Simulation summary

Within HSEsol, MnRh3Ga2 (space group P-3m1) is found to have a magnetic moment per atom of 0.8 μ_B/atom.
Within HSE06 hybrid DFT, the (0001) surface of Y2Pt6P (space group R-3m) (5.7 Å film) (remark: doubtful) is found to have a density of states within about 0.2 eV of the Fermi energy of 0.265 states/eV per atom.
Within DFT-LDA, SnPb2O4 (space group P1) is found to have a mean atomic volume of 17 Å³/atom.
Within SevenNet-0 (machine-learned potential), the neutral V_As defect (site 4 of 5) in trigonal In8P3As5 (space group P3m1) (48-atom cell, from the pure elements) is found to have a defect formation enthalpy ΔH_f of 1.5 eV.
Within PBEsol+DMFT, an atomically thin sheet of trigonal TiSnPtSe6 (space group P312) (1 layer) is found to have a largest local d moment surviving at long times in the paramagnet of 0.045 Bohr magnetons and a maximum instantaneous local moment of a d shell of 1.414 Bohr magnetons.
Experiment gives YTaO4 (P2/c) a formation enthalpy of -2067 kJ/mol, or -3.571 eV/atom (M' monoclinic, powder, 298 K, oxide melt solution calorimetry with literature oxide enthalpies). Within SevenNet-0 (machine-learned potential), M'-YTaO4 is found to have a formation energy per atom of -3.3 eV/atom.
Within HSE06 hybrid DFT, the (11-20) surface of NbCu2 (space group P6/mmm) (10.6 Å film) (remark: doubtful: it includes the strain energy of another functional's geometry) is found to have a surface energy of 2.3 J/m².
Within r2SCAN meta-GGA, orthorhombic Ba2ZnBiSb (space group Cmc21) is found to have a mean atomic volume of 38 Å³/atom.
The (11-20) surface of Mg2Zn3STe4 (space group R3m) (6.4 Å film) was studied in DFT (PBEsol), where its E_vac − E_VBM equals 5.3 eV.
Within HSE06 hybrid DFT, the neutral V_Ti defect (site 1 of 3) in tetragonal Ti3Ta2NbRu6 (space group P4mm) (24-atom cell, from the pure elements) (remark: doubtful: it includes the strain energy of another functional's geometry) is found to have a defect formation enthalpy ΔH_f of 2.2 eV.
Within DFT (PBEsol), the Zn_In defect (site 1 of 3) in monoclinic Ag3In2GaSe6 (space group C2) (1 in 4) is found to have a calculated occupied-unoccupied gap of 0.000 eV and a calculated largest E_g near the Fermi energy of 0.222 eV.
tetragonal Ir3Rh2 (space group I4/mmm) was studied in HSEsol, where its density of states within about 0.4 eV of the Fermi energy equals 0.802 states/eV per atom.
Within HSEsol, a (110)-oriented tetragonal RhCo2Al3 surface (space group P4/mmm) (4.1 Å film) is found to have a calculated E_g of 0.0 eV.
Within DFT (PBEsol), the Li_Ag defect in tetragonal Ca2Ag (space group I4/mmm) (1 in 9) is found to have a density of states within about 0.4 eV of the Fermi energy of 0.861 states/eV per atom.
a (110)-oriented tetragonal Mg2SSe surface (space group I-42d) (10.2 Å film) was studied in rSCAN (remark: doubtful: it includes the strain energy of another functional's geometry), where its surface energy equals 0.6 J/m².
Within HISS, a (010)-oriented monoclinic La3RuSn surface (space group P21/m) (10.9 Å film) (remark: doubtful: it includes the strain energy of another functional's geometry) is found to have a surface energy of 0.9 J/m².
Within MACE-MPA-0 (machine-learned potential), orthorhombic Cd4S3Se (space group Pmmm) is found to have a bulk elastic modulus of 67 GPa.
Within HSEsol, a (001)-oriented orthorhombic Fe4Co surface (space group Fmmm) (9.9 Å film) is found to have a calculated E_g of 0.0 eV.
Within PBEsol+DMFT, tetragonal MgNi2P2 (space group I4/mmm) is found to have a largest local d moment surviving at long times in the paramagnet of 0.042 Bohr magnetons and a maximum instantaneous local moment of a d shell of 0.954 Bohr magnetons.
Within r2SCAN+rVV10, the neutral V_W defect (site 2 of 4) in monoclinic W4MoS7Se3 (space group Cm) (30-atom cell, from the pure elements) is found to have a defect formation enthalpy ΔH_f of 5.7 eV.
In experiments on Ni3Fe (Pm-3m), the ordered moment is 3.1 μB (single crystal, for Fe, 300 K, atomically ordered, neutron scattering). L12 Ni3Fe was studied in DFT-LDA, where its density of states within about 0.2 eV of the Fermi energy equals 0.769 states/eV per atom, its mean carrier speed at the Fermi energy equals 2.854 10⁵ m/s, its spin polarization around the Fermi energy equals -58.45 % and its largest atomic spin magnetic moment equals 2.837 Bohr magnetons.
Within DFT (PBEsol), a (100)-oriented tetragonal MnFeHfSi2 surface (space group I-4m2) (7.4 Å film) is found to have a work function Φ of 4.6 eV.
Within DFT (PBEsol), the Ni_Ir defect in rhombohedral SrRu2IrGa4 (space group R-3m) (1 in 4) is found to have a density of states within about 0.4 eV of the Fermi energy of 0.519 states/eV per atom.
Within HSE06 hybrid DFT, a (100)-oriented orthorhombic Cd5S3Te2 surface (space group Imm2) (8.6 Å film) is found to have a calculated lowest direct band-gap energy E_dir of 2.434 eV.
trigonal Sn5Ge7Si4 (space group P3m1) was studied in r2SCAN meta-GGA, where its a-axis lattice constant equals 4.160 angstrom and its length of lattice vector c equals 27.45 angstrom.
An atomically thin sheet of rhombohedral BiSbSeTe2 (space group R-3m) (1 layer) was studied in HSE06+D3(BJ) (remark: doubtful), where its E_vac − E_VBM equals 5.5 eV.
Mg substituting for Sn (site 1 of 2) in Au3In4Sn2 (space group P3m1) (1 in 8) was studied in DFT (PBEsol), where its density of states within about 0.4 eV of the Fermi energy equals 0.338 states/eV per atom.
The Te_As defect (site 4 of 4) in monoclinic In3Ga3As4Sb2 (space group Pm) (1 in 8) was studied in HSE06 hybrid DFT (remark: doubtful), where its substitutional energy equals 0.6 eV.
Within r2SCAN+rVV10, Y12Ni6Sn (space group Im-3) is found to have a density of states within about 0.4 eV of the Fermi energy of 0.783 states/eV per atom.
monoclinic Si5C2Sn3 (space group Cm) was studied in rev-vdW-DF2, where its density of states within about 0.4 eV of the Fermi energy equals 0.236 states/eV per atom.
MgNb2S4 (space group Pnnm) was studied in r2SCAN+SOC (remark: doubtful), where its electron effective mass m* equals 0.59 m_e.
PdAgSn4 (space group P4/mmm) was studied in PET-MAD-S 1.6 (machine-learned potential), where its elastic modulus C44 equals 6.49 GPa, its Poisson's ratio (Voigt–Reuss–Hill average) equals 0.417, its longitudinal sound speed in the polycrystalline material equals 3.203 km s⁻¹, its v_t (polycrystal) equals 1.207 km s⁻¹ and its Debye temperature from elastic wave velocities equals 140.7 K.